ZnCdK2P2 [P-6m2] | PET-OMat-S (machine-learned potential) | volume: 27.1 Å3/atom
IrPbNaH6 [P3m1] | PET-MAD-S 1.6 (machine-learned potential) | volume: 12.6 Å3/atom
KRbTlI3 [C2/c] | DFT-r2SCAN | volume: 46.3 Å3/atom
Ru2Ge3 [P-4c2], +3% biaxial strain in the (001) plane | DFT-PBEsol | volume: 15.6 Å3/atom [measured: unstrained Ru2Ge3 (P-4c2): volume 14.76 Å³/atom (diffraction)]
GaPdLaN [P4/nmm] | DFT-r2SCAN | volume: 17.6 Å3/atom
VCa2O3 [Immm], ε_[010] = -0.8%, uniaxial | DFT-r2SCAN | volume: 12.2 Å3/atom
Li3PSe3S [Cm] | DFT-PBEsol | volume: 21.5 Å3/atom
Zr2N2O [I4/mmm] | DFT (LDA) | volume: 17.2 Å3/atom
SnSc2ZnN4 [I-4] | vdW-DF3-opt1 | volume: 13.8 Å3/atom
In2TeS4 [C2/m], biaxially strained by -0.75% in the (001) plane | HSE06+D3 | volume: 27.1 Å3/atom
hexagonal ZnSe, biaxially strained by +1% in the (11-20) plane | Stillinger-Weber (force field) | volume: 23.0 Å3/atom [measured: unstrained ZnSe (P63mc): volume 22.39 Å³/atom (diffraction)]
SrMg2P2O8 [P-3] | MACE-MPA-0 (machine-learned potential) | volume: 14.8 Å3/atom
L12 CrPt3 [Pm-3m], +0.75% biaxial strain in the (001) plane | DFT-PBEsol | volume: 14.5 Å3/atom [measured: unstrained CrPt3 (Pm-3m): volume 14.52 Å³/atom (diffraction)]
Ag2In [C2/c] | DFT-PBEsol | volume: 18.3 Å3/atom
RuTa2Zr [P4mm] | DFT-r2SCAN | volume: 17.8 Å3/atom
Cu2YAs2 [P-3m1] | HISS+SOC | volume: 18.7 Å3/atom